First-principles data

SbGaO2Se in P4mm, tetragonal (under biaxial strain of -1.5% in the (001) plane) was studied in MACE-MPA-0 (machine-learned potential), where its volume per atom equals 16.7 Å³/atom.
C12H4P2Se2 in P-1, triclinic (at 2 gigapascals) was studied in rVV10, where its volume per atom equals 12.7 Å³/atom.
TiCoSi in Pnma (at 4 GPa) was studied in DFT-PBEsol, where its volume per atom equals 12.4 Å³/atom.
Within DFT-PBEsol, Gd2CuO4 in I4/mmm (-0.8% uniaxial strain along [100]) is found to have a volume per atom of 12.5 Å³/atom. As measured, unstrained Gd2CuO4 (I4/mmm) has a volume of 12.85 Å³/atom (diffraction).